Calculated properties

r2SCAN meta-GGA predicts that CrFe2Ru (I-4m2, tetragonal) (remark: doubtful) has a net magnetization of 0.9 Bohr magnetons per atom.
r2SCAN meta-GGA predicts that NaLiTiCrSe4 (P2, monoclinic) (superlattice, 2/2 stacking) has a net magnetization of 0.5 Bohr magnetons per atom.
WC predicts that EuHCl (europium hydride chloride) (P4/nmm, tetragonal) has a net magnetization of 2.3 Bohr magnetons per atom.
MVS predicts that TbYCuInC (Pmmm, orthorhombic) (superlattice, 1/1 stacking) has a net magnetization of 1.3 Bohr magnetons per atom.
MS-B86bl predicts that CrTi2HfC2N2 (Cm, monoclinic) (superlattice, 2/2 stacking) has a net magnetization of 0.3 Bohr magnetons per atom.
r2SCAN meta-GGA gives MnCo2Ge (Fm-3m, cubic) a net magnetization of 1.3 Bohr magnetons per atom. Measurements on it find a saturation moment per atom of 1.27 μB (low temperature compared to Tc, SQUID magnetometry).
DFT (PBEsol) gives TiCo (Pm-3m, cubic) a net magnetization of 0.4 Bohr magnetons per atom.
DFT (PBEsol) gives Fe4RbKSe4 (P4/mmm, tetragonal) (superlattice, 1/1 stacking) a net magnetization of 1.2 Bohr magnetons per atom.
DFT (PBEsol) predicts that ZnCoPd6 (P-3m1, trigonal) (superlattice, 2/2 stacking) has a net magnetization of 0.4 Bohr magnetons per atom.
r2SCAN+D3(BJ) predicts that NbVTe4 (P-3m1, trigonal) (superlattice, 4/4 stacking) has a net magnetization of 0.2 Bohr magnetons per atom.
rMS-RPBEl gives Zr2Mn2Zn6CuHg (R3m, rhombohedral) (superlattice, 1/1 stacking) a net magnetization of 0.3 Bohr magnetons per atom.
OFR2 predicts that post-perovskite calcium iridate has a net magnetization of 0.2 Bohr magnetons per atom. In experiments on CaIrO3 (Cmcm), the saturation moment per atom is 0.008 μB (polycrystal, 5 K, SQUID magnetometry).